L21 Co2FeAl (uniaxially strained by +1.5% along [001]) was studied in PBE, where its volume per atom equals 11.7 Å³/atom.

Ru3Ni5Ge2Si2 (P3m1) (-0.8% (0001) biaxial strain) was studied in MACE-MPA-0 (machine-learned potential), where its volume per atom equals 12.1 Å³/atom.

Within LDA, ScInGa2O6 (R3) (-1.5% biaxial strain in the (0001) plane, other dimensions held) is found to have an avg. in-plane stress (+ = tension) of -8.591 GPa.

HfNbO4 (P21/c) was studied in PBE, where its volume per atom equals 12.4 Å³/atom.

Cs2AgAsCl6 (P4/mmm) was studied in PBE, where its formation energy equals -1.33 eV/atom.

InAl2Sb3 (Cm) was studied in PBE, where its reciprocal of the direction-averaged inverse hole effective mass equals 0.147 m0.

Al4NPAs2 (R3m) (at 3 GPa) was studied in r²SCAN, where its volume per atom equals 18.3 Å³/atom.

Within HSE06, CsRbSnI6 (F-43m) is found to have a theoretical E_gap of 0.70 eV.

GeSi2N4 (Pm) (+0.75% biaxial strain in the (100) plane) was studied in HSE06@PBE, where its theoretical minimum direct band gap equals 4.971 eV.

Within PBEsol, CoPtPdMn (Pmmm) (remark: not the ground state) is found to have a theoretical E_gap of 0.00 eV.

CoNi2Si6 (I4/mmm) was studied in PBE, where its lattice parameter a equals 3.819 angstrom, its length of lattice vector c equals 16.19 angstrom, its theoretical density equals 4.848 g/cc, its average nearest-neighbor distance equals 2.325 angstrom, its minimum first-shell distance around Si equals 2.321 angstrom and its longest Si–X distance (X = first-shell neighbor) equals 2.730 angstrom.

SnPbGe2 (Pmn21) (-1% (001) biaxial strain) was studied in r²SCAN, where its DOS within ~0.2 eV of EF equals 0.075 states/eV per atom, its ΔE vs. the undeformed cell equals 1.709 meV per atom and its avg. in-plane stress (+ = tension) equals -0.816 GPa.

PbTiO3 (R32) (lattice parameters set to PbSnO3 values) was studied in PBE, where its minimum optical phonon frequency ω_min at the Γ point (imaginary modes negative) equals -174.0 cm-1.

Within PBEsol, trirutile MgBi2O6 is found to have a theoretical E_gap of 0.00 eV. Measurements on it find a band gap of 1.66 eV (trirutile, powder, UV-Vis diffuse reflectance).

Within LDA, LaRhSn (P-62m) is found to have a DOS within ~0.2 eV of EF of 0.693 states/eV per atom.

NaTlMnO4 (Cmcm) was studied in r²SCAN, where its net magnetic moment μ equals 0.00 μ_B/atom.

Within SevenNet-l3i5 (machine-learned potential), PtIrNiAl (R3m) is found to have a minimum optical phonon frequency ω_min at the Γ point (imaginary modes negative) of 58.49 cm-1.

Ag3Cu3N2 (P-4m2) was studied in PET-OMat-S (machine-learned potential), where its formation energy equals 0.50 eV/atom.

InBP2 (P3m1) was studied in LDA, where its DOS within ~0.2 eV of EF equals 0.141 states/eV per atom.

YSc2N3 (Immm) was studied in PBE, where its Voigt–Reuss–Hill shear modulus equals 135.9 GPa, its Hill Young's modulus EH equals 326.2 GPa, its Poisson's ratio from the Hill-averaged bulk and shear moduli equals 0.200, its aggregate compressional wave velocity VP equals 8.655 km s⁻¹, its polycrystalline shear wave velocity equals 5.301 km s⁻¹ and its Debye temperature ΘD from the average sound velocity equals 748.1 K.

Na2MgMn3O8 (R-3m) was studied in LDA+U, where its reciprocal of the direction-averaged inverse hole effective mass equals 3.063 m0 and its largest on-site spin moment equals 3.123 μB.

Within HSE06@PBE, InGa3Se4 (Cm) (+0.8% biaxial strain in the (100) plane) is found to have a theoretical E_gap of 1.21 eV.

AuBr (I41/amd) (at 2 GPa) was studied in PBE+D3, where its theoretical E_gap equals 1.66 eV.

ordered Ga0.5Al0.5N (R3m) (R3m-type order, 38% pairs of dissimilar atoms) was studied in PBEsol0, where its theoretical E_gap equals 4.55 eV.

Within PBE, Ti2NbN3 (C2/m) (remark: doubtful: it includes the strain energy of another functional's geometry) is found to have a formation energy of -1.55 eV/atom.

InAgO (Pma2) (uniaxially strained by -0.8% along [010]) was studied in optB88-vdW, where its DOS within ~0.4 eV of EF equals 0.147 states/eV per atom.

Within PBE, InAlNSb (P3m1) is found to have a lattice parameter a of 3.940 angstrom, a length of lattice vector c of 6.609 angstrom, a theoretical density of 5.188 g/cc and an average nearest-neighbor distance of 2.175 angstrom.

Al4PSb2As (Pmm2) (at 4 GPa) was studied in PBE, where its theoretical E_gap equals 0.62 eV.

Within PBEsol, TaSiCSn (Pmm2) is found to have a formation energy of 0.52 eV/atom.

Pb2HfTiO6 (I4mm) (+2% biaxial strain in the (100) plane) was studied in GLLB-SC, where its theoretical minimum direct band gap equals 4.334 eV.

Bi2NbTe3 (P-3m1) was studied in rev-vdW-DF2 (remark: doubtful: it relaxed to a cell whose proportions differ from the given one's by over 8%), where its formation energy equals 0.25 eV/atom.

Within PBE, LiC (Immm) (under biaxial strain of -2.25% in the (100) plane, other dimensions fixed) is found to have an average nearest-neighbor distance of 1.700 angstrom, a minimum first-shell distance around Li of 2.143 angstrom and a longest Li–X distance (X = first-shell neighbor) of 2.523 angstrom.